Calculated properties

- cubic aluminum nitride in F4̄3m, No. 216: DFT-LDA ν_H 0.255, H_V (empirical estimate) 18.69 GPa, v_L (polycrystal) 10.66 km/s, transverse wave speed c_T in a polycrystalline solid 6.114 km/s, Debye temperature Θ_D from the average sound velocity 930.0 K; vs measured: AlN (P63mc): Poisson's ratio 0.25 (ceramic, hot-pressed), longitudinal speed of sound 10.7 km/s (ceramic, density 3.23 g/cm3), transverse speed of sound 6.4 km/s (from the single-crystal elastic constants), Debye temperature 950 K; AlN (hexagonal, P63mc): Knoop hardness 1230 kgf/mm² (load 1 kgf)
- BN (boron nitride) in F4̄3m, No. 216: DFT (PBEsol) ν_H 0.123, H_V (empirical estimate) 58.84 GPa, v_L (polycrystal) 16.07 km/s, transverse wave speed c_T in a polycrystalline solid 10.54 km/s, Debye temperature Θ_D from the average sound velocity 1905 K; vs measured: Poisson's ratio 0.12 (cubic), Knoop hardness 4700 kgf/mm² (cubic, HK 50), longitudinal speed of sound 16000 m/s, or 16 km/s (zinc blende, orientational average, inelastic X-ray scattering), transverse speed of sound 11200 m/s, or 11.2 km/s (zinc blende, orientational average, inelastic X-ray scattering), Debye temperature 1700 K (zincblende, derived from infrared spectrum, infrared spectroscopy)
- fcc rhodium: DFT (PBEsol) ν_H 0.254, v_L (polycrystal) 6.463 km/s, transverse wave speed c_T in a polycrystalline solid 3.710 km/s, Debye temperature Θ_D from the average sound velocity 515.2 K; vs measured: Poisson's ratio 0.26 (fcc, 298 K, annealed), longitudinal speed of sound 6190 m/s (fcc, 293 K), transverse speed of sound 3.64 km/s, Debye temperature 478 K (from elastic constants)
- W2IrCu in Pmm2: DFT (r2SCAN) ν_H 0.339, v_L (polycrystal) 4.988 km/s, transverse wave speed c_T in a polycrystalline solid 2.464 km/s, Debye temperature Θ_D from the average sound velocity 338.8 K
- Nowotny–Juza lithium zinc nitride: DFT-LDA ν_H 0.207, v_L (polycrystal) 7.291 km/s, transverse wave speed c_T in a polycrystalline solid 4.431 km/s, Debye temperature Θ_D from the average sound velocity 695.2 K
- antifluorite Rb2S in Fm-3m: DFT (PBEsol) ν_H 0.303, v_L (polycrystal) 3.087 km/s, transverse wave speed c_T in a polycrystalline solid 1.642 km/s, Debye temperature Θ_D from the average sound velocity 162.8 K
- C (carbon) in Fd3̄m, No. 227: PET-OMAD-S (machine-learned potential) ν_H 0.095, v_L (polycrystal) 17.21 km/s, transverse wave speed c_T in a polycrystalline solid 11.51 km/s, Debye temperature Θ_D from the average sound velocity 2108 K; vs measured: Poisson's ratio 0.069 (isotropic average of measured elastic constants), longitudinal speed of sound 18200 m/s (diamond, natural diamond), transverse speed of sound 12.8 km/s (diamond), Debye temperature 1860 K (diamond, approximate value)
- NaCl-type lithium hydride, under 10 GPa pressure: DFT (PBEsol) ν_H 0.142, v_L (polycrystal) 12.39 km/s, transverse wave speed c_T in a polycrystalline solid 8.003 km/s, Debye temperature Θ_D from the average sound velocity 1403 K; vs measured: LiH (Fm-3m) at ambient pressure: Poisson's ratio 0.089 (powder, ultrasonic pulse-echo), longitudinal speed of sound 10.67 km/s (polycrystal, 298 K, 6Li isotope, ultrasound), transverse speed of sound 6.83 km/s (polycrystal, 298 K, 7Li isotope, Voigt average of single-crystal constants, ultrasound), Debye temperature 953 K (0 to 300 K, calorimetric, 7Li isotope, average over 0-300 K)
- cubic boron arsenide, under 9 GPa pressure: DFT (PBE) ν_H 0.180, v_L (polycrystal) 8.040 km/s, transverse wave speed c_T in a polycrystalline solid 5.021 km/s, Debye temperature Θ_D from the average sound velocity 697.7 K; vs measured: BAs (cubic, F-43m) at ambient pressure: Poisson's ratio 0.22; BAs (zincblende, F-43m) at ambient pressure: Debye temperature 800 K
- rock-salt rubidium bromide in Fm3̄m, No. 225: PET-OMAD-S (machine-learned potential) ν_H 0.269, v_L (polycrystal) 2.505 km/s, transverse wave speed c_T in a polycrystalline solid 1.408 km/s, Debye temperature Θ_D from the average sound velocity 136.3 K; vs measured: Poisson's ratio 0.296 (298 K, adiabatic, Hill average of single-crystal elastic constants, ultrasonic), longitudinal speed of sound 2.585 km/s (rock salt, single crystal, 295 K, Hill average of single-crystal constants, ultrasonic pulse), transverse speed of sound 1.387 km/s (rock salt, single crystal, 295 K, Hill average of single-crystal constants, ultrasonic pulse), Debye temperature 128.5 K (NaCl structure, from elastic constants)
- rock-salt titanium carbide in Fm3̄m, No. 225: DFT (PBEsol) ν_H 0.215, v_L (polycrystal) 10.18 km/s, transverse wave speed c_T in a polycrystalline solid 6.136 km/s, Debye temperature Θ_D from the average sound velocity 941.0 K; vs measured: Poisson's ratio 0.185, longitudinal speed of sound 10.12 km/s (ceramic, ultrasonic pulse-echo), transverse speed of sound 6.1 km/s (ceramic, 96% dense, pulse-echo ultrasonic), Debye temperature 860 K (calorimetric)
- rock-salt strontium telluride in Fm3̄m, No. 225: DFT (PBE) ν_H 0.241, v_L (polycrystal) 3.553 km/s, transverse wave speed c_T in a polycrystalline solid 2.076 km/s, Debye temperature Θ_D from the average sound velocity 204.1 K
- zinc-blende cadmium telluride, biaxially strained by -1% in the (110) plane: DFT (PBEsol) ν_H 0.357, v_L (polycrystal) 3.262 km/s, transverse wave speed c_T in a polycrystalline solid 1.540 km/s, Debye temperature Θ_D from the average sound velocity 159.3 K; vs measured: unstrained CdTe (F-43m): Poisson's ratio 0.4, longitudinal speed of sound 3.08 km/s; unstrained CdTe (cubic, F-43m): Debye temperature 160 K; unstrained CdTe (zincblende, F-43m): transverse speed of sound 1.7 km/s (300 K)
- MgZnSSe in Pmm2, No. 25, biaxially strained by +1.6% in the (010) plane: DFT (PBEsol) ν_H 0.328, v_L (polycrystal) 4.854 km/s, transverse wave speed c_T in a polycrystalline solid 2.455 km/s, Debye temperature Θ_D from the average sound velocity 288.9 K
- L12 scandium trialuminide in Pm3̄m, No. 221: DFT (PBEsol) ν_H 0.184, v_L (polycrystal) 7.830 km/s, transverse wave speed c_T in a polycrystalline solid 4.871 km/s, Debye temperature Θ_D from the average sound velocity 623.0 K; vs measured: Poisson's ratio 0.22 (L1_2, 298 K)
- zinc-blende cadmium selenide in F4̄3m, No. 216: DFT (PBEsol) ν_H 0.366, v_L (polycrystal) 3.591 km/s, transverse wave speed c_T in a polycrystalline solid 1.651 km/s, Debye temperature Θ_D from the average sound velocity 181.9 K; vs measured: CdSe (P63mc): Poisson's ratio 0.37, longitudinal speed of sound 3.86 km/s (single crystal, 300 K, piezoelectrically active mode), Debye temperature 181 K; CdSe (hexagonal, class 6mm, P63mc): transverse speed of sound 1540 m/s (piezoelectrically stiffened shear mode v4D)
- α-cesium chloride: DFT-LDA ν_H 0.261, v_L (polycrystal) 3.147 km/s, transverse wave speed c_T in a polycrystalline solid 1.791 km/s, Debye temperature Θ_D from the average sound velocity 187.8 K; vs measured: Poisson's ratio 0.27 (cubic, polycrystal, 293 K), longitudinal speed of sound 2.82 km/s (CsCl type, 286 K, Hill average from single-crystal constants, ultrasonic pulse), transverse speed of sound 1.576 km/s (CsCl type, 293 K, Hill average from single-crystal constants, ultrasonic pulse), Debye temperature 175 K
- NaCl-type potassium hydride: DFT (PBEsol) ν_H 0.199, v_L (polycrystal) 4.433 km/s, transverse wave speed c_T in a polycrystalline solid 2.716 km/s, Debye temperature Θ_D from the average sound velocity 318.6 K
- rock-salt cesium hydride: DFT-LDA ν_H 0.228, v_L (polycrystal) 2.399 km/s, transverse wave speed c_T in a polycrystalline solid 1.424 km/s, Debye temperature Θ_D from the average sound velocity 154.3 K
- rock-salt HfC in Fm-3m: DFT (PBEsol) ν_H 0.198, v_L (polycrystal) 6.292 km/s, transverse wave speed c_T in a polycrystalline solid 3.862 km/s, Debye temperature Θ_D from the average sound velocity 551.1 K; vs measured: Poisson's ratio 0.18 (298 K), Debye temperature 549 K (NaCl type, calorimetric)
- PbF₂ (lead fluoride) in Fm3̄m, No. 225, under 10 GPa pressure: DFT (PBEsol) ν_H 0.413, v_L (polycrystal) 4.148 km/s, transverse wave speed c_T in a polycrystalline solid 1.597 km/s, Debye temperature Θ_D from the average sound velocity 216.7 K; vs measured: PbF2 (fluorite, Fm-3m) at ambient pressure: longitudinal speed of sound 3.407 km/s (single crystal, 298 K, Hill average of single-crystal constants, resonance), transverse speed of sound 1.7 km/s (298 K, Hill average of single-crystal elastic constants, resonance); PbF2 (β, Fm-3m) at ambient pressure: Poisson's ratio 0.33, Debye temperature 218 K
- ZnSiN₂ (zinc silicon nitride) in P3m1, No. 156, biaxially strained by +2% in the (101̄0) plane: DFT (PBEsol) ν_H 0.252, v_L (polycrystal) 7.736 km/s, transverse wave speed c_T in a polycrystalline solid 4.456 km/s, Debye temperature Θ_D from the average sound velocity 668.4 K
- antiperovskite Sc₃InC in Pm3̄m, No. 221: rev-vdW-DF2 ν_H 0.174, v_L (polycrystal) 6.772 km/s, transverse wave speed c_T in a polycrystalline solid 4.254 km/s, Debye temperature Θ_D from the average sound velocity 526.5 K
- antiperovskite Sr3SnO in Pm-3m: DFT (PBEsol) ν_H 0.183, v_L (polycrystal) 4.506 km/s, transverse wave speed c_T in a polycrystalline solid 2.806 km/s, Debye temperature Θ_D from the average sound velocity 308.7 K
- rock-salt CaSe in Fm-3m: DFT-LDA ν_H 0.230, v_L (polycrystal) 5.152 km/s, transverse wave speed c_T in a polycrystalline solid 3.050 km/s, Debye temperature Θ_D from the average sound velocity 347.4 K
- Nb₇Au in Im3̄m, No. 229: GFN1-xTB (tight binding) ν_H 0.323, v_L (polycrystal) 4.361 km/s, transverse wave speed c_T in a polycrystalline solid 2.229 km/s, Debye temperature Θ_D from the average sound velocity 284.9 K
- WNbMo₂ in P2/m, No. 10: DFT (PBEsol) ν_H 0.307, v_L (polycrystal) 5.877 km/s, transverse wave speed c_T in a polycrystalline solid 3.100 km/s, Debye temperature Θ_D from the average sound velocity 410.4 K
- YRh₃Al in Pm3̄m, No. 221: DFT (PBEsol) ν_H 0.368
- zinc-blende aluminum arsenide in F4̄3m, No. 216, under 2 GPa pressure: DFT (PBEsol) ν_H 0.286, v_L (polycrystal) 5.935 km/s, transverse wave speed c_T in a polycrystalline solid 3.251 km/s, Debye temperature Θ_D from the average sound velocity 383.7 K; vs measured: AlAs (F-43m) at ambient pressure: Poisson's ratio 0.27, longitudinal speed of sound 5.7 km/s (approximate, derived from GaAs/AlAs superlattice line frequencies with elastic model, along growth axis, Raman folded acoustic phonons); AlAs (sphalerite, F-43m) at ambient pressure: Debye temperature 400 K
- rock-salt lead selenide in Fm3̄m, No. 225: DFT (PBEsol) ν_H 0.263, v_L (polycrystal) 3.360 km/s, transverse wave speed c_T in a polycrystalline solid 1.905 km/s, Debye temperature Θ_D from the average sound velocity 206.6 K; vs measured: Poisson's ratio 0.29 (rock salt, ultrasonic sound velocity), longitudinal speed of sound 3200 m/s (300 K, ultrasonic pulse-echo), transverse speed of sound 1760 m/s (NaCl type), Debye temperature 138 K (200 K, calorimetric)
- rock-salt sodium chloride: DFT (PBE) ν_H 0.250, v_L (polycrystal) 4.520 km/s, transverse wave speed c_T in a polycrystalline solid 2.610 km/s, Debye temperature Θ_D from the average sound velocity 302.6 K; vs measured: Poisson's ratio 0.252 (rock salt, 295 K, Hill average of measured single-crystal constants, ultrasonic pulse), longitudinal speed of sound 4.6 km/s (halite), transverse speed of sound 2.605 km/s (rock salt, 295 K, Hill average of measured single-crystal constants, ultrasonic pulse), Debye temperature 297 K (from measurements near half the Debye temperature)
- γ-copper(I) iodide: DFT (PBEsol) ν_H 0.349, v_L (polycrystal) 3.442 km/s, transverse wave speed c_T in a polycrystalline solid 1.658 km/s, Debye temperature Θ_D from the average sound velocity 186.8 K; vs measured: longitudinal speed of sound 2.797 km/s (zincblende, single crystal, 300 K, Hill average of single-crystal constants, ultrasonic pulse), Debye temperature 180 K